First-principles data

Crystal  Space group  Case  Functional  Remark  Result  experiment
Pb4Mg2Se5Te  P-3m1, trigonal  -  PET-OMat-S (machine-learned potential)  -  average volume per atom 27.9 Å3/atom  -
Ba2SbBr  R-3m, rhombohedral  -  AM05  doubtful: it includes the strain energy of another functional's geometry  formation energy per atom -1.52 eV per atom  -
Fe4NiGa2  R-3m  +1.5% biaxial strain in the (0001) plane  optB88-vdW  -  electronic density of states near the Fermi level (within about 0.2 eV) 0.499 states/eV per atom; spin polarization ratio near the Fermi energy 4.20 %; largest atomic spin magnetic moment 2.180 Bohr magnetons  -
YFe2GeP  I4mm, tetragonal  uniaxial strain ∥ [110]: -1.2%  LDA  -  electronic density of states near the Fermi level (within about 0.2 eV) 0.594 states/eV per atom  -
LiCe2OsO6  P21/c, monoclinic  -  HSE06  -  net spin moment 0.10 μB/atom  -
HgGeTeO6  P312, trigonal  -  r2SCAN-L  -  directionally averaged hole effective mass (harmonic mean) 1.006 m_e  -
BaMn2Sn2  I4/mmm  -  r²SCAN  -  formation energy per atom -0.45 eV per atom  -
CoNi2In3  P-3m1, trigonal  -  r²SCAN  doubtful  average volume per atom 15.3 Å3/atom  -
Co2Ru4Ni6Cu3  C2/m, monoclinic  uniaxial strain ∥ [010]: -1.5%  GGA-PBEsol  -  average volume per atom 11.4 Å3/atom  -
MgPd3Cu2  P-3m1  +3% biaxial strain in the (10-10) plane  GGA-PBEsol  -  ΔE vs. the undeformed cell 16.49 meV/atom; average of the two in-plane principal stresses (tension taken as positive) 6.181 GPa  -
Sr8SnPbO12  R-3, rhombohedral  -  r²SCAN  -  strong optical absorption onset E_onset at 10 μm⁻¹ 3.546 eV; spectral reflectance at 589 nm 11.71 %; refractive index at a wavelength of 589 nm 2.041; extinction coefficient κ (λ = 589 nm) 0.000; refractive index at a wavelength of 193 nm 2.101; extinction coefficient κ (λ = 193 nm) 0.935  -
Ir4CuAuZn6  C2/m, monoclinic  C2/m atomic arrangement  r2SCAN+SOC  doubtful  electronic density of states near the Fermi level (within about 0.4 eV) 0.246 states/eV per atom  -
C2I4O2Pt2  C2/c  at 6 GPa  r2SCAN+D3(BJ)  -  directionally averaged hole effective mass (harmonic mean) 1.378 m_e  -
ZrS3  P21/m  -2.25% uniaxial strain along [001], other dimensions held  r2SCAN+D3(BJ)  -  ΔE vs. the undeformed cell 2.104 meV/atom; uniaxial stress (tension positive) -1.416 GPa  -
Mg2Pt9Ir  P4/mmm, tetragonal  -  GGA-PBEsol  -  average volume per atom 14.9 Å3/atom  -
Sr3Mg2Ag2Sb4  P-3m1, trigonal  using the Sr3Mg2Ag2As4 cell parameters  r²SCAN  -  elastic stiffness constant C44 45.07 GPa; Poisson's ratio from the Hill-averaged bulk and shear moduli 0.296; longitudinal wave speed cL in a polycrystal 4.835 km s⁻¹; polycrystalline transverse sound velocity 2.603 km s⁻¹; θD from elastic constants 295.6 K  -
TiAu6Pb  C2/m, monoclinic  -  optPBE-vdW  -  formation energy per atom -0.16 eV per atom  -
BaAl2B2O7  Cmcm, orthorhombic  -  HSE06  -  calculated minimum direct band gap 7.168 eV  BaAl2B2O7 (R32): optical gap 6.19 eV
PbBeZn2Se4  P3m1, trigonal  -  HSE06  -  average volume per atom 24.6 Å3/atom  -
PbSnMgTe3  Imm2, orthorhombic  +2% (100) biaxial strain  vdW-DF2  -  average volume per atom 36.5 Å3/atom  -
Tm2PdPtBi2  P-4m2, tetragonal  using the Tm2PdPtSb2 cell parameters  GGA-PBEsol  -  average nearest-neighbor distance ⟨dNN⟩ 2.813 Å; ⟨d⟩ from the Bi site to its 4 NNs 2.822 Å  -
Sr2RuPt3Si4  P-4m2, tetragonal  -  HSE06  -  electronic density of states near the Fermi level (within about 0.2 eV) 0.303 states/eV per atom; Hill-averaged shear modulus GH 63.64 GPa; VRH-averaged elastic modulus E 163.3 GPa; elastic stiffness constant C11 218.4 GPa; elastic stiffness constant C12 98.13 GPa; elastic stiffness constant C13 86.89 GPa  -
PtRhNiAl3  P4mm, tetragonal  uniaxial strain ∥ [110]: -2.4%  r²SCAN  -  a-axis lattice constant 2.895 Å; c-axis lattice parameter 9.352 Å; crystal density 9.276 g cm⁻³; average nearest-neighbor distance ⟨dNN⟩ 2.524 Å; d_min(Pt–first shell) 2.640 Å; longest Pt bond length in the first coordination shell 3.226 Å  -
Al2GaSb2As  I4mm, tetragonal  -  HSE06  -  electronic density of states near the Fermi level (within about 0.2 eV) 0.431 states/eV per atom  -